crystal  space group  system  functional  remark  result  expt.
NaLaAuAs  F4̄3m, no. 216  -  HSEsol  -  calculated band gap 0.46 eV  -
Li₂AgF₃  Immm, no. 71  -  vdW-DF3-opt1  -  volume 10.7 Å³/atom  -
ordered Sn₀.₅Ge₀.₅S₂  I4̄, no. 82  ε_biax = +3% in the (100) plane  HSE06  without LO-TO splitting  highest zone-center phonon 394 cm-1  -
Cs₂Te  Fm3̄m, no. 225  -  HSE06  -  calculated band gap 2.57 eV  Cs2Te (Pnma): band gap = 3.3 eV
ordered ZnS₀.₁₂₅Se₀.₈₇₅  P3m1, no. 156  -  r2SCAN  without LO-TO splitting  highest zone-center phonon 322 cm-1  -
ZnCd3SSe2Te  Cm  -  PBEsol  -  lowest optical phonon at the zone centre (negative if imaginary) 31.34 cm⁻¹  -
Ag2Te2Se  C2/m  +1.2% shear strain between [100] and [010]  PBEsol  -  lowest optical phonon at the zone centre (negative if imaginary) 45.29 cm⁻¹  -
CaRu₂Sb₂  I4/mmm, no. 139  with the lattice vectors of LaRu₂Sb₂  HSEsol  -  lowest optical phonon at the zone centre (negative if imaginary) 109.7 cm⁻¹  -
KRhF6  R-3  at 15 GPa  WC  -  magnetic moment 0.25 μB/atom  -
GaAlB₃N₅  R3m, no. 160  ε_biax = -0.75% in the (0001) plane  LDA  -  calculated smallest direct gap 3.353 eV  -
VAu  P4/nmm, no. 129  pressurized to 4 GPa  r2SCAN  -  volume 15.2 Å³/atom  -
Zr₃SiSe  Cmcm, no. 63  -  vdW-DF-cx  -  density of states within about 0.2 eV of the Fermi level 0.586 states/eV per atom  -
PbGeSe₂  P4/nmm, no. 129  -  PBEsol+SOC  doubtful: the gap is so narrow that the bands may be crossed or inverted  calculated band gap 0.10 eV  -
ordered AlP₀.₄As₀.₂Sb₀.₄  R3m, no. 160  -  LDA  -  volume 23.6 Å³/atom  -
Cs2SeF2BrCl3  Fmm2  -  r2SCAN  -  density 3.490 g/cm³; mean distance to the nearest neighbour 2.541 Å; lattice constant a 10.37 Å; lattice constant b 10.44 Å; lattice constant c 10.00 Å; mean distance from Cl to its nearest neighbour 2.439 Å  -
MoGeO₂  R3̄m, no. 166  uniaxially strained by -1% along [112̄0]  r2SCAN  -  mean Fermi velocity 6.546 10⁵ m/s; energy relative to the unstrained cell 0.501 meV/atom; uniaxial stress, positive in tension -1.812 GPa  -
NbNiGe  P4/nmm  -  SOGGA  -  density of states within about 0.2 eV of the Fermi level 0.827 states/eV per atom  -
Pb₃GeTe₈  P422, no. 89  -  r2SCAN  -  calculated band gap 0.00 eV  -
epsilon-TaN  P6̄2m, no. 189  ε_biax = +1.6% in the (0001) plane  r2SCAN  -  calculated band gap 0.00 eV  unstrained TaN (ε, hexagonal, P-62m): band gap = 0 eV (a metal, no gap)
LaAu₂Si₂  I4/mmm, no. 139  -  r2SCAN  -  formation energy -0.70 eV/atom  -
HfTi4S10  C2/m  -  rVV10  doubtful: the gap is so narrow that the bands may be crossed or inverted  calculated smallest direct gap 0.232 eV  -
Ba4GeP  P4/mmm  +5.4% shear strain between [110] and [001]  HSE06  without LO-TO splitting  highest zone-center phonon 187 cm-1  -
HfTaGa  Fmmm, no. 69  -  PBEsol  without LO-TO splitting  highest zone-center phonon 273 cm-1  -
YCuO₃  R3̄c, no. 167  -  HSE06  -  formation energy -1.87 eV/atom  -
ordered GaP₀.₄As₀.₂Sb₀.₄  I4̄m2, no. 119  -  r2SCAN+SOC  -  electron effective mass 0.07 m_e  -
NaSbOCl₄  C2/m, no. 12  -  DD-r2SCANH+SOC  -  calculated band gap 3.64 eV  -
Cs₂PdSe₂  Immm, no. 71  with the lattice vectors of Cs₂PdS₂  r2SCAN+D3(BJ)-ATM  without LO-TO splitting  highest zone-center phonon 251 cm-1  -
AlZr₃Ti₂  P4/mmm, no. 123  -  PBEsol  -  volume 19.3 Å³/atom  -
MgZn₅CdO₇  Cm, no. 8  -  r2SCAN  -  formation energy -1.72 eV/atom  -
Na₂ScSbSe₄  P2/m, no. 10  -  LDA  -  formation energy -1.12 eV/atom  -
ordered TlI₀.₇₅Cl₀.₂₅  Cm, no. 8  -  DD-RSH-CAM  -  calculated band gap 2.80 eV  -
NaH₂N  Pmmn, no. 59  -  PBEsol  without LO-TO splitting  highest zone-center phonon 3350 cm-1  NaH2N (Fddd): highest zone-centre phonon = 3261 cm⁻¹ (powder, 295 K, Raman spectroscopy)